Computed values

Within r2SCAN+rVV10, orthorhombic Cs4ICl3 (Cmmm) is found to have a computed least direct gap with spin-orbit coupling of 4.42 eV.
orthorhombic V2MnIr3 (Cmmm) was studied in r2SCAN meta-GGA, where its plasma frequency equals 4.67 eV, its rms Fermi velocity equals 4.44 ×10⁵ m/s, its resistivity times mean free path equals 10.9 ×10⁻¹⁶ Ω m², its lowest plasma frequency equals 3.63 eV, its highest plasma frequency equals 5.30 eV and its resistivity times mean free path along best axis equals 8.58 ×10⁻¹⁶ Ω m².
Within r2SCAN meta-GGA, MgIrGa (I4mm) is found to have a field gradient Vzz (Mg) of -0.36 ×10²¹ V/m², a field gradient's asymmetry (Mg) of 0.00, a quadrupole coupling size (Mg) of 1.74 MHz, a highest NQR line (Mg) of 0.523 MHz, a field gradient Vzz (Ga) of -1.66 ×10²¹ V/m² and a field gradient's asymmetry (Ga) of 0.00.
Within r2SCAN meta-GGA, RuAsP (P2/m) is found to have a distance to the next valence band of 0.40 eV.
Within r2SCAN+rVV10, monoclinic Cs2Pb2Se3 (C2/c) is found to have a nearest neighbours (Pb–Se) of 2.78 Å and a nearest neighbours (Cs–Se) of 3.58 Å.
cubic Cs2BaPbF6 (Fm-3m) was studied in r2SCAN meta-GGA, where its electron density of states mass equals 2.8 m_e, its effective density of conduction states at 300 K equals 1.2e+20 per cm³, its distance to the next conduction band equals 0.52 eV, its hole mass equals 1.2 m_e, its hole density of states mass equals 2.7 m_e and its effective density of valence states at 300 K equals 1.1e+20 per cm³.
PuIrSn (P-62m) was studied in r2SCAN meta-GGA, where its mean Bader charge (Pu) equals 1.36 e, its mean Bader charge (Ir) equals -1.55 e and its mean Bader charge (Sn) equals 0.19 e.
tetragonal silver orthovanadate (I-42m) was studied in r2SCAN meta-GGA, where its electron density of states mass equals 0.68 m_e, its effective density of conduction states at 300 K equals 1.4e+19 per cm³, its distance to the next conduction band equals 1.51 eV, its hole mass equals 1.8 m_e, its hole density of states mass equals 4.4 m_e and its effective density of valence states at 300 K equals 2.3e+20 per cm³.
Within r2SCAN+rVV10, triclinic C16H24CdN8O8 (P-1) is found to have a computed band gap of 3.22 eV.
Within r2SCAN+rVV10 shifted to the HSE06 gap, C12H9ClN2O4 (P-1) is found to have a refractive index at 589 nm (at 35° from b) of 1.58, a refractive index at 589 nm (at 31° from c) of 2.17 and a refractive index at 589 nm (at 31° from a) of 2.76.
orthorhombic Y2Ni3Ge4 (Cmce) was studied in r2SCAN meta-GGA, where its unscreened plasma energy of free electrons equals 3.20 eV, its least unscreened plasma energy over polarisations equals 3.12 eV, its lowest plasmon equals 16.83 eV, its plasmonic quality −ε1/ε2 at 633 nm equals 0.15, its sunlight absorbed by an opaque piece equals 43 % and its daylight through a 10 nm film equals 28 %.
Within r2SCAN+rVV10 shifted to the HSE06 gap, Fr3HI2 (P-3m1) is found to have a refractive index at 589 nm (across c) of 1.78 and a refractive index at 589 nm (along c) of 1.81.
Within r2SCAN meta-GGA, Hf2NbCu (P4/mmm) is found to have a nearest neighbours (Hf–Cu) of 2.85 Å and a nearest neighbours (Hf–Nb) of 2.91 Å.
orthorhombic C10H8Cl2MnN2 (Pban) was studied in r2SCAN+rVV10, where its volume equals 10.9 Å³/atom. In the lab, it shows a volume of 11.13 Å³/atom (150 K, diffraction).
Eu2SiO4 (P21/c) was studied in r2SCAN meta-GGA, where its energy above hull equals 0.0 meV/atom, its cohesive energy equals 6.14 eV/atom and its density equals 6.79 g/cm³. In the lab, Eu2SiO4 (P21/c) shows a density of 6.67 g/cm³ (monoclinic, single crystal, 293 K).
tetragonal Sc2WRu5Si2 (P4/mbm) was studied in r2SCAN meta-GGA, where its interband ε2 (3 eV) equals 27 and its interband ε2 (5 eV) equals 13.
monoclinic Fr5ClF4 (C2/m) was studied in HSE06 hybrid DFT, where its computed band gap equals 5.88 eV.
Within r2SCAN meta-GGA, cubic NbVMn2 (Fm-3m) is found to have a nearest neighbours (Nb–Mn) of 2.65 Å and a nearest neighbours (V–Mn) of 2.65 Å.
Within r2SCAN+rVV10, orthorhombic CsAuNpTe3 (Cmcm) is found to have an electron effective mass of 4.70 m_e.
C14H16N6NiO4S2 (P-1) was studied in r2SCAN+rVV10, where its elastic constant (C11) equals 26.3 GPa, its elastic constant (C12) equals 12.1 GPa, its elastic constant (C13) equals 7.6 GPa, its elastic constant (C22) equals 18.5 GPa, its elastic constant (C23) equals 9.2 GPa and its elastic constant (C33) equals 42.8 GPa.
Within r2SCAN meta-GGA, monoclinic Er2Mo2C3 (C2/m) is found to have a reflectance (450 nm) of 42 %, a reflectance (550 nm) of 43 %, a reflectance (633 nm) of 44 % and a reflectance (650 nm) of 45 %.
monoclinic Fe(PO4)F (C2/c) was studied in r2SCAN+U, where its field gradient Vzz (Fe) equals -2.89 ×10²¹ V/m², its field gradient's asymmetry (Fe) equals 0.54, its field gradient Vzz (P) equals 1.09 ×10²¹ V/m², its field gradient's asymmetry (P) equals 0.43, its field gradient Vzz (F) equals 11.8 ×10²¹ V/m² and its field gradient's asymmetry (F) equals 0.20.
rhombohedral Ca3ZnSc3S8 (R-3m) was studied in r2SCAN meta-GGA, where its plasma frequency equals 2.44 eV, its rms Fermi velocity equals 4.53 ×10⁵ m/s, its resistivity times mean free path equals 37.6 ×10⁻¹⁶ Ω m², its lowest plasma frequency equals 2.29 eV, its highest plasma frequency equals 2.51 eV and its resistivity times mean free path along best axis equals 36.3 ×10⁻¹⁶ Ω m².
monoclinic C10H12N2O3 (P2_1) was studied in r2SCAN+rVV10, where its nearest neighbours (H–O) equals 0.97 Å, its nearest neighbours (H–N) equals 1.02 Å, its nearest neighbours (C–H) equals 1.08 Å, its nearest neighbours (C–O) equals 1.23 Å and its nearest neighbours (C–C) equals 1.39 Å.
Within r2SCAN meta-GGA, YMn4Ga4Al4 (I4/mmm) is found to have an electrons per atom (filled shells, Ga 4p) of 2.3, a band centre from the Fermi level (filled shells, Ga 4p) of -3.53 eV, an electrons per atom (filled shells, Al 3p) of 2.3 and a band centre from the Fermi level (filled shells, Al 3p) of -3.86 eV.
Within r2SCAN shifted to the HSE06 gap, Am(OH)3 (P63/m) is found to have a refractive index at long wavelengths of 1.80, an electronic permittivity of 3.25, a refractive index at 589 nm of 1.84, a birefringence at long wavelengths of 0.098, a birefringence at 589 nm of 0.145 and a Abbe number of 23.
Within r2SCAN+rVV10, monoclinic BaBi2O4 (C2/m) is found to have a gap slope with pressure of -76.7 meV/GPa, a computed gap slope with log volume of 1.89 eV, a computed least direct gap slope with log volume of 1.60 eV and a hydrostatic bulk modulus of 24.7 GPa.
monoclinic RbMg(CO3)2 (C2/c) was studied in r2SCAN meta-GGA, where its magnetisation equals 0.087 T and its spin polarisation at Fermi level equals -100 %.
tetragonal Ca2Au3Al4Ge (P-4m2) was studied in r2SCAN meta-GGA, where its interband ε2 (0.5 eV) equals 83, its interband ε2 (0.75 eV) equals 48, its interband ε2 (1 eV) equals 36, its interband ε2 (1.25 eV) equals 27, its interband ε2 (1.5 eV) equals 20 and its interband ε2 (2 eV) equals 13.
hexagonal Y2RhGa3 (P6_3/mmc) was studied in r2SCAN meta-GGA, where its absorption of a small sphere in water (400 to 700 nm) equals 12 μm²/μm³ and its absorption of a small sphere in water (700 to 1350 nm) equals 4.8 μm²/μm³.
Within r2SCAN meta-GGA, orthorhombic SrRh2Ga5 (Immm) is found to have a states at the Fermi level of 0.42 per eV per atom.
Within r2SCAN+rVV10, TlHg3As2Cl3 (Pbcm) is found to have a distance to the next valence band of 0.23 eV.